compound, symmetry, case, expt., method, result
Cu3O5Sr2, Immm, (100) plane strained biaxially by -3%, -, GGA-PBEsol, lattice constant a 3.515 Å; lattice constant b 3.797 Å; lattice constant c 17.80 Å; density 6.233 g/cm³; mean distance to the nearest neighbour 2.030 Å; shortest distance from Sr to its first shell of neighbours 2.587 Å
As2I2MoTa, Cm, -1% [010] uniaxial strain, -, PBE+D3(BJ), lattice constant a 12.89 Å; lattice constant b 3.454 Å; lattice constant c 6.067 Å; density 8.475 g/cm³; mean distance to the nearest neighbour 2.623 Å; shortest distance from Mo to its first shell of neighbours 2.547 Å
BInP2, R3m, (0001) plane strained biaxially by -2%, -, GGA-PBE, lattice constant a 3.609 Å; lattice constant c 19.09 Å; density 4.340 g/cm³; mean distance to the nearest neighbour 2.125 Å; shortest distance from In to its first shell of neighbours 2.444 Å; longest distance from In to its first shell of neighbours 2.541 Å
ordered MgSn0.5Ge0.5O2, Cm, -, -, GGA-PBEsol, lattice constant a 4.356 Å; lattice constant b 4.284 Å; lattice constant c 10.95 Å; density 4.941 g/cm³; mean distance to the nearest neighbour 2.046 Å; β of the conventional cell 91.27 °
ordered Mg0.25Cd0.5Zn0.25Se, I-4, (001) plane strained biaxially by -1.2%, -, GGA-PBE, lattice constant a 5.959 Å; lattice constant c 12.23 Å; density 4.821 g/cm³; mean distance to the nearest neighbour 2.546 Å; shortest distance from Mg to its first shell of neighbours 2.584 Å; longest distance from Mg to its first shell of neighbours 2.584 Å
ordered Ga0.25Al0.75P0.5As0.5, Pm, +1.6% [001] uniaxial strain, -, GGA-PBEsol, lattice constant a 6.826 Å; lattice constant b 3.919 Å; lattice constant c 6.929 Å; density 3.458 g/cm³; mean distance to the nearest neighbour 2.399 Å; shortest distance from P to its first shell of neighbours 2.383 Å
Sc3NSe3, P-62m, +3% uniaxial strain along [11-20], -, GGA-PBEsol, lattice constant a 6.635 Å; lattice constant c 3.546 Å; density 4.646 g/cm³; mean distance to the nearest neighbour 2.317 Å; shortest distance from N to its first shell of neighbours 1.918 Å; longest distance from N to its first shell of neighbours 1.928 Å
CMoSnTi, Pmm2, under 1.5 GPa, -, GGA-PBEsol, lattice constant a 2.999 Å; lattice constant b 3.050 Å; lattice constant c 7.459 Å; density 6.683 g/cm³; mean distance to the nearest neighbour 2.198 Å; shortest distance from Mo to its first shell of neighbours 1.963 Å
rock-salt CNb, Fm-3m, -, "a = 4.471 Å (before irradiation), density 7.82 g/cm³ (cubic, theoretical (fully dense))", GGA-PBEsol, lattice constant a 4.447 Å; density 7.922 g/cm³; mean distance to the nearest neighbour 2.224 Å; shortest distance from Nb to its first shell of neighbours 2.224 Å; longest distance from Nb to its first shell of neighbours 2.224 Å
ordered Hf0.5Ti0.5C, Pmmn, -, -, GGA-PBE, lattice constant a 3.187 Å; lattice constant b 4.527 Å; lattice constant c 6.362 Å; density 9.059 g/cm³; mean distance to the nearest neighbour 2.217 Å; shortest distance from C to its first shell of neighbours 2.188 Å
ordered NbAs0.5P0.5, Imm2, +3% [010] uniaxial strain, -, GGA-PBEsol, lattice constant a 3.320 Å; lattice constant b 3.505 Å; lattice constant c 11.33 Å; density 7.350 g/cm³; mean distance to the nearest neighbour 2.546 Å; shortest distance from Nb to its first shell of neighbours 2.510 Å
Ca2Ge3H2Zn, Pm, (100) plane strained biaxially by +0.8%, -, GGA-PBE, lattice constant a 4.748 Å; lattice constant b 4.195 Å; lattice constant c 7.253 Å; density 4.200 g/cm³; mean distance to the nearest neighbour 2.081 Å; shortest distance from Zn to its first shell of neighbours 1.750 Å
CoNiPd, P3m1, -, -, GGA-PBEsol, lattice constant a 2.590 Å; lattice constant c 6.197 Å; density 10.34 g/cm³; mean distance to the nearest neighbour 2.469 Å; shortest distance from Co to its first shell of neighbours 2.408 Å; longest distance from Co to its first shell of neighbours 2.616 Å
CaGaGeH, P3m1, (0001) plane strained biaxially by +2%, "unstrained CaGaGeH (P3m1): a = 4.151, c = 4.8 Å (diffraction)", GGA-PBE, lattice constant a 4.238 Å; lattice constant c 4.737 Å; density 4.134 g/cm³; shortest distance from Ca to its first shell of neighbours 2.468 Å; longest distance from Ca to its first shell of neighbours 2.468 Å; strain normal to the (0001) plane -1.160 %
Co6MoTa, P-6m2, (0001) plane strained biaxially by -0.75%, -, GGA-PBEsol, lattice constant a 5.031 Å; lattice constant c 4.080 Å; density 11.71 g/cm³; mean distance to the nearest neighbour 2.439 Å; shortest distance from Ta to its first shell of neighbours 2.516 Å; longest distance from Ta to its first shell of neighbours 2.549 Å
CdGeIn2O6, R3, -, -, GGA-PBEsol, lattice constant a 5.401 Å; lattice constant c 14.31 Å; density 7.037 g/cm³; mean distance to the nearest neighbour 1.995 Å
dyscrasite (Ag3Sb), Pmm2, (001) plane strained biaxially by +1.5%, "Ag3Sb (Pmm2): a = 2.979, b = 4.813, c = 5.215 Å (diffraction, on the paper's own axes); unstrained Ag3Sb (dyscrasite, Pmm2): density 9.74 g/cm³", r²SCAN, lattice constant a 3.284 Å; lattice constant b 4.777 Å; lattice constant c 5.071 Å; density 9.295 g/cm³; mean distance to the nearest neighbour 2.932 Å; shortest distance from Sb to its first shell of neighbours 2.968 Å
S2Se2VW, P3m1, (0001) plane strained biaxially by +3%, -, PBE+D3(BJ), lattice constant a 3.311 Å; lattice constant c 12.05 Å; density 6.629 g/cm³; mean distance to the nearest neighbour 2.441 Å; shortest distance from Se to its first shell of neighbours 2.511 Å; longest distance from Se to its first shell of neighbours 2.551 Å
CdCs2O6Se2, R-3m, (10-10) plane strained biaxially by -1.5%, "unstrained CdCs2O6Se2 (R-3m): a = 5.825, c = 20.801 Å (298 K, diffraction)", LDA, lattice constant a 5.784 Å; lattice constant c 19.86 Å; density 5.550 g/cm³; mean distance to the nearest neighbour 1.997 Å; shortest distance from Cd to its first shell of neighbours 2.290 Å; longest distance from Cd to its first shell of neighbours 2.316 Å
Ba2NbO6Sc, P4/mmm, under 7.5 GPa, -, r²SCAN, lattice constant a 4.058 Å; lattice constant c 8.161 Å; density 6.284 g/cm³; mean distance to the nearest neighbour 2.146 Å; mean distance from the Sc site to its 6 nearest neighbours 2.071 Å
NiPd2PtSi4, Pm, -, -, GGA-PBEsol, lattice constant a 5.432 Å; lattice constant b 3.476 Å; lattice constant c 5.927 Å; density 8.590 g/cm³; mean distance to the nearest neighbour 2.374 Å; β of the conventional cell 90.18 °
Al2GaIn4P7, R3m, -, -, GGA-PBE, lattice constant a 4.074 Å; lattice constant c 70.04 Å; density 3.958 g/cm³; mean distance to the nearest neighbour 2.457 Å
Li4O4Ti, Cmcm, -, -, GGA-PBEsol, lattice constant a 7.891 Å; lattice constant b 7.375 Å; lattice constant c 6.109 Å; density 2.608 g/cm³; mean distance to the nearest neighbour 1.878 Å
Nb4C3Hf, P63/mmc, -1.5% biaxial strain in the (0001) plane, -, GGA-PBEsol, lattice constant a 3.076 Å; lattice constant c 25.62 Å; density 9.274 g/cm³; mean distance to the nearest neighbour 2.284 Å; shortest distance from Nb to its first shell of neighbours 2.141 Å; longest distance from Nb to its first shell of neighbours 2.220 Å